Computed values

- BaNiF4 (Cmc21): BLYP (remark: of the electrons alone, at long wavelengths) refractive index 1.71, birefringence 0.203
- hexagonal GaS: revPBE (remark: it relaxed far from the starting structure; of the electrons alone, at long wavelengths) refractive index 2.11, birefringence 0.716; vs lab value: refractive index = 2.715 (at 633 nm)
- chalcopyrite CdSiAs2, r2SCAN-D4 optimized structure: DFT (r2SCAN) (remark: of the electrons alone, at long wavelengths) refractive index 3.36, birefringence 0.0161
- rocksalt NaBr (Fm-3m), structure relaxed with r2SCAN+rVV10: DFT (r2SCAN) (remark: of the electrons alone, at long wavelengths) refractive index 1.66, birefringence 0.000; vs lab value: refractive index = 1.641 (NaCl type, at 589 nm, 291 K)
- Sr2CuO2Br2 (I4/mmm), cell and atomic positions from r²SCAN+U+rVV10: r²SCAN+U+rVV10 with independent particles and G0W0's gap, at long wavelengths refractive index 2.05, birefringence 0.167
- stibnite Sb2S3 (Pnma): PBE0 (remark: of the electrons alone, at long wavelengths) refractive index 2.95, birefringence 0.930; vs lab value: refractive index = 4.46 (stibnite, at 589.3 nm, 293 K), size of the birefringence = 0.37 (stibnite, single crystal, at 431 nm, difference of two measured principal indices)
- 1:2 ordered perovskite Ba3MgTa2O9: r²SCANh (remark: of the electrons alone, at long wavelengths) refractive index 2.02, birefringence 0.0219
- eulytine-type Bi4Ge3O12: revPBE+D3 (remark: of the electrons alone, at long wavelengths) refractive index 2.16, birefringence 0.000; vs lab value: refractive index = 2.15 (quoted scintillator value)
- Sr2YNbO6 (P21/c): HSE06+D3 (remark: of the electrons alone, at long wavelengths) refractive index 2.00, birefringence 0.0100
- ZnWO4 (P2/c): BLYP (remark: of the electrons alone, at long wavelengths) refractive index 2.26, birefringence 0.209; vs lab value: refractive index = 2.19 (single crystal, at 633 nm)
- Li2SO4·H2O (P21): DFT (LDA) (remark: of the electrons alone, at long wavelengths) refractive index 1.54, birefringence 0.0460; vs lab value: refractive index = 1.477 (monoclinic, at 589 nm, middle principal value), size of the birefringence = 0.025 (single crystal, at 532 nm)
- B1 RbCl: DFT (LDA) (remark: of the electrons alone, at long wavelengths) refractive index 1.59, birefringence 0.000; vs lab value: refractive index = 1.494 (NaCl type, at 589 nm, 291 K)